Computed values

Q: What does r²SCAN+rVV10 give for O3-type sodium chromium oxide?
A: The volume is 10.0 Å³/atom.

Q: What does PBE give for rhodium tin sulfide (RhSnS) (P2$_{1}$/c)?
A: The volume is 19.1 Å³/atom.

Q: What does r2SCAN give for the Ba-Rh-Sn compound BaRhSn (P4/nmm)?
A: The volume is 29.1 Å³/atom.

Q: What does r²SCAN+rVV10 give for 1T-palladium diselenide?
A: The volume is 19.9 Å³/atom.
Measurements on PdSe2 (Pbca) find a volume of 21.20 Å³/atom (diffraction).

Task: estimate the r²SCAN+rVV10 result for cesium niobium iodide (CsNbI$_{6}$) (C2/c).
Answer: volume 40.1 Å³/atom

Q: What does r²SCAN+rVV10 give for chromium tin tantalum oxide (CrSn$_{2}$TaO$_{6}$) (R3)?
A: The volume is 15.5 Å³/atom.

Q: What does r2SCAN give for tantalum silicide (Ta$_{5}$Si$_{4}$) (P6/mmm)?
A: The volume is 15.5 Å³/atom.

Q: What does PBE give for neptunium diboride (P6/mmm)?
A: The volume is 10.9 Å³/atom.
Measurements on it find a volume of 11.49 Å³/atom (diffraction).

Q: What does r2SCAN give for orthorhombic Ag2MnGaTe4 (Pmn21)?
A: The volume is 28.0 Å³/atom.

Q: What does PBE give for potassium platinum arsenide (K$_{2}$PtAs$_{2}$) (Cmcm) (treated as non-magnetic)?
A: The volume is 28.6 Å³/atom.

Task: estimate the PBE result for cesium calcium antimonide (CsCaSb) (P4/nmm).
Answer: volume 44.2 Å³/atom

Q: What does r2SCAN give for CoRhO4 (P2/m)?
A: The volume is 9.4 Å³/atom.

Task: estimate the r2SCAN result for K4Re2OCl10 (I4/mmm).
Answer: volume 26.1 Å³/atom

Task: estimate the PBEsol result for AlV(OH)$_{6}$ (P1).
Answer: volume 6.8 Å³/atom

Q: What does r²SCAN+U give for lithium nickel iron fluoride (Li$_{2}$NiFe$_{3}$F$_{12}$) (P2)?
A: The volume is 11.0 Å³/atom.

Q: What does r2SCAN give for the Ti-Fe-Al compound TiFe$_{4}$Al$_{8}$ (I4/mmm)?
A: The volume is 13.8 Å³/atom.